Calculated properties

According to DFT-LDA, hexagonal Si$_{2}$GeC (space group P6$_{3}$mc) has a volume per atom of 15 Å3/atom. At the GGA-PBE level, cubic Tl$_{3}$Pr (space group Pm-3m) (remark: not the ground state) shows a volume per atom of 29 Å3/atom. When Tl3Pr (Pm-3m) is measured, the volume is 26.83 Å³/atom (diffraction). According to optB88-vdW, tetragonal InAg (space group P4/mmm) (relaxed from P4/mmm) has a DOS within ~0.2 eV of E$_{F}$ of 0.352 states/eV per atom and an average electron speed at the Fermi level of 12.71 10⁵ m/s. At the GGA-PBE level, rhombohedral WHf$_{4}$C$_{5}$ (space group R-3m) (+1% (0001) biaxial strain) shows a calculated band gap E$_{g}$ of 0.0 eV. At the SCAN level, rhombohedral SnSb$_{2}$Se$_{2}$Te$_{2}$ (space group R-3m) (+1.6% (0001) biaxial strain) shows a DOS within ~0.2 eV of E$_{F}$ of 0.339 states/eV per atom. According to WC, a nanosheet of MoTiSeTe$_{3}$ (remark: doubtful) has a work function Φ of 5.1 eV. According to DFT-LDA, tetragonal MoSiC$_{2}$ (space group P-4m2) has a heat of formation of 0.4 eV/atom. According to GGA-PBE, trigonal hafnium orthosilicate (HfSiO$_{4}$) (space group P-3m1) has a calculated min. direct gap of 3.917 eV. At the HSE level, a sheet of Bi4S3Te3 shows a calculated min. direct gap of 1.255 eV. According to r²SCAN, tetragonal MoW$_{3}$O$_{12}$ (space group I4mm) (P = 2 GPa) (remark: doubtful) has a m$_{h}$* (harmonic average over directions) of 1.605 m0. At the GW (G₀W₀@LDA) level, orthorhombic GeSiO$_{4}$ (space group Cmmm) (+1.6% (001) biaxial strain) shows a calculated min. direct gap of 5.226 eV. At the rigid-ion Morse (force field) level, Sr2TiSnO6 (space group Fm-3m) (+2% biaxial strain in the (001) plane) shows a volume per atom of 13 Å3/atom.